First-principles data

PBEsol predicts that ordered In$_{0.2}$Ga$_{0.4}$Al$_{0.4}$P (space group R3m) (-3% (11$\bar{2}$0) biaxial strain) has a unit cell dimension a of 3.847 Å, a c of 46.64 Å, a volumetric mass density of 3.764 g/cm^3, an average nearest-neighbor distance ⟨d$_{NN}$⟩ of 2.332 Å, a shortest P–neighbor distance in the first coordination shell of 2.308 Å and a longest P bond length in the first coordination shell of 2.486 Å.

PBE gives InLi$_{4}$O$_{6}$V (space group Cm) (-0.5% (001) biaxial strain) a V/N of 12.1 Å3/atom.

PBEsol predicts that In2O3 (space group P3121) (+1% biaxial strain in the (11-20) plane) has a V/N of 12.4 Å3/atom. Measurements on unstrained In2O3 (R-3c) find a volume of 12.61 Å³/atom (diffraction).

PBEsol predicts that wurtzite MgTe (space group P6$_{3}$mc) has a hole effective mass (harmonic mean over directions) of 0.439 m0.

rSCAN predicts that AsFe$_{3}$O$_{7}$ (space group R3m) (ferromagnetic) (remark: doubtful: it includes the strain energy of another functional's geometry) has a formation enthalpy of -1.43 eV/atom.

r2SCAN+D3(BJ) predicts that GeSe$_{6}$Sn$_{2}$ (space group P$\bar{3}$1m) (+2.4% (0001) biaxial strain) has a unit cell dimension a of 6.654 Å, a c of 6.090 Å, a volumetric mass density of 5.575 g/cm^3, an average nearest-neighbor distance ⟨d$_{NN}$⟩ of 2.635 Å, a shortest Sn–neighbor distance in the first coordination shell of 2.729 Å and a longest Sn bond length in the first coordination shell of 2.729 Å.

PBE+D3(BJ) predicts that ordered AlSe$_{0.875}$S$_{0.125}$ (space group Cm) (lattice fixed to that of Ga$_{8}$Se$_{7}$S) has a hole effective mass (harmonic mean over directions) of 0.387 m0.

HSE06@PBE predicts that CsNa$_{2}$S$_{3}$ (space group Amm2) has a calculated E$_{g}$ (direct) of 2.697 eV.

r2SCAN predicts that a two-dimensional crystal of AlClO has a calculated electronic band gap of 6.84 eV.

WC predicts that CaO$_{6}$PbZr$_{2}$ (space group I$\bar{4}$2m) has a hole effective mass (harmonic mean over directions) of 1.335 m0.

PBE predicts that Hf$_{2}$V (space group P$\bar{3}$m1) has a volumetric mass density of 11.39 g/cm^3, an average nearest-neighbor distance ⟨d$_{NN}$⟩ of 2.810 Å, a unit cell dimension a of 3.150 Å, a c of 13.84 Å and an average nearest-neighbor distance at the 12-coordinate V site of 2.906 Å.

MACE-MPA-0 (machine-learned potential) gives half-Heusler PtSbSc a V/N of 21.6 Å3/atom.

PBEsol gives HfSi2O6 (space group C222) an effective mass of electrons of 0.57 m0.

PBEsol gives monoclinic Cl$_{6}$K$_{2}$Sn (+2.4% (010) biaxial strain) a V/N of 28.6 Å3/atom. When unstrained Cl6K2Sn (P4/mnc) is measured, the volume is 27.61 Å³/atom (diffraction).

r2SCAN predicts that FeHfO$_{6}$Sr$_{2}$ (space group Fm$\bar{3}$m) (spin-restricted) has a calculated electronic band gap of 0.00 eV.

PBEsol predicts that BaCaAsI (space group Pmm2) (on the lattice of BaCaPI) has a calculated electronic band gap of 0.54 eV.

PBE+D3(BJ) gives MoNbS$_{3}$Se (space group P3m1) (+3.6% biaxial strain parallel to (0001), zero out-of-plane strain) a DOS within ~0.2 eV of E$_{F}$ of 0.481 states/eV per atom, an elastic strain energy of 33.50 meV per atom and a mean in-plane stress σ$_{∥}$ (positive = tensile) of 7.766 GPa.

HSE06 gives Sr2PbTi3O9 (space group P4/mmm) (at 4 GPa) a calculated electronic band gap of 3.16 eV.

PBEsol predicts that ordered In$_{0.5}$Ga$_{0.5}$Sb (space group Ima2) has a ΔE vs. R3m order of -3.048 meV per atom.

PBEsol gives Cd$_{3}$GeIn$_{2}$O$_{8}$ (space group Cm) (-1.5% (001) biaxial strain) an elastic strain energy of 2.849 meV per atom and a mean in-plane stress σ$_{∥}$ (positive = tensile) of -2.234 GPa.

PBEsol gives NiRuSi$_{4}$ (space group R$\bar{3}$m) (pressure: 9 GPa) a volume change of -4.748 %.

LDA predicts that CuLaOS (space group P4/nmm) has a calculated E$_{g}$ (direct) of 1.551 eV. In experiments on CuLaOS (P4/nmm), the band gap is 3.1 eV (298 K).

PBE gives ilmenite NiTiO3 (space group R-3) (+2.4% biaxial strain in the (0001) plane) a V/N of 10.5 Å3/atom. Measurements on unstrained NiTiO3 (R-3) find a volume of 10.11 Å³/atom (diffraction).

r2SCAN predicts that CdS (space group P63mc) has a calculated E$_{g}$ (direct) of 1.498 eV. As measured, CdS (sphalerite, F-43m) has a band gap of 2.42 eV (298 K).